r2SCAN meta-GGA gives Br1 O4 Y3 (R-3m) an average volume per atom of 16.5 A^3/atom.
r2SCAN meta-GGA gives Fe3 Mn2 Th1 (P6mm) an average volume per atom of 16.0 A^3/atom.
r2SCAN meta-GGA predicts that ZrCoP (Pnma) has an average volume per atom of 13.8 A^3/atom.
DFT (PBEsol) predicts that As2 Au1 Tl1 (C2/m) has an average volume per atom of 23.1 A^3/atom.
r2SCAN meta-GGA gives CaZn(SeCN)4 (P-1) an average volume per atom of 21.4 A^3/atom.
r2SCAN meta-GGA gives RbTlBr4 (I41/a) an average volume per atom of 39.1 A^3/atom.
DFT (PBEsol) gives CsHgSiTe3 (C2/m) an average volume per atom of 36.2 A^3/atom.
r2SCAN+rVV10 predicts that Ag1 B1 Se4 Sn1 (I-4) has an average volume per atom of 24.8 A^3/atom.
r2SCAN+rVV10 gives double perovskite Ba2MgTeO6 an average volume per atom of 13.3 A^3/atom.
r2SCAN+rVV10 predicts that Hg2As3F (C2/c) has an average volume per atom of 23.2 A^3/atom.
Measurements on DyCrO3 (Pnma) find a volume of 10.97 Å³/atom (diffraction). r2SCAN+U predicts that perovskite DyCrO3 has an average volume per atom of 10.9 A^3/atom.
Measurements on Cs1 Cu3 Dy2 S5 (Cmcm) find a volume of 21.55 Å³/atom (diffraction). r2SCAN meta-GGA predicts that Cs1 Cu3 Dy2 S5 (Cmc21) has an average volume per atom of 21.4 A^3/atom.
r2SCAN meta-GGA predicts that CaPdN (P42/mmc) has an average volume per atom of 16.6 A^3/atom.
r2SCAN+rVV10 predicts that NbZnSb (P4/nmm) has an average volume per atom of 19.1 A^3/atom.
DFT (PBEsol) gives Be1 Ca1 Ir2 Si1 (I4mm) an average volume per atom of 15.7 A^3/atom.
DFT (PBEsol) gives Cu3 Ga8 In2 Tl2 (I4/mmm) an average volume per atom of 19.4 A^3/atom.
In experiments on Bi1 Nb1 O4 (P-1), the volume is 13.55 Å³/atom (diffraction). r2SCAN+rVV10 gives Bi1 Nb1 O4 (C2/c) an average volume per atom of 13.0 A^3/atom.
r2SCAN+rVV10 predicts that Rb2PtZn (P-3m1) has an average volume per atom of 34.2 A^3/atom.
r2SCAN meta-GGA predicts that Mn1 Ni2 Sc1 (Fm-3m) has an average volume per atom of 14.0 A^3/atom.
r2SCAN+rVV10 gives Be1 Ca1 O4 Si1 (I-4) an average volume per atom of 11.3 A^3/atom.
rev-vdW-DF2 predicts that In4 Mo1 Nb1 S4 (Pm) has an average volume per atom of 21.9 A^3/atom.
vdW-DF-cx predicts that ordered Sr0.5Ca0.5CuO2 (P4/mmm) has an average volume per atom of 12.3 A^3/atom.
r2SCAN+rVV10 gives Bi1 F4 Tl1 (P21/m) an average volume per atom of 15.9 A^3/atom.
r2SCAN meta-GGA predicts that Na2BaTi2N4 (I41/acd) has an average volume per atom of 15.6 A^3/atom.
As measured, LuZn (Pm-3m) has a volume of 21.27 Å³/atom (diffraction). r2SCAN meta-GGA gives B2 LuZn (Pm-3m) an average volume per atom of 20.7 A^3/atom.
r2SCAN meta-GGA predicts that Li2 Pd1 Sn1 (F-43m) has an average volume per atom of 16.0 A^3/atom.
r2SCAN meta-GGA gives 2H-LiTaSe2 an average volume per atom of 18.0 A^3/atom.
r2SCAN+rVV10 predicts that Ba1 Bi8 La7 (R-3m) has an average volume per atom of 37.3 A^3/atom.
vdW-DF3-opt2 predicts that H6 K2 Pt1 (Fm-3m) has an average volume per atom of 14.4 A^3/atom.
r2SCAN+rVV10 predicts that KSe (P63/mmc) has an average volume per atom of 33.0 A^3/atom.
r2SCAN meta-GGA gives LiMnSe2 (I41/amd) an average volume per atom of 19.0 A^3/atom.
r2SCAN meta-GGA predicts that F1 Ir1 Li2 (R-3m) has an average volume per atom of 11.0 A^3/atom.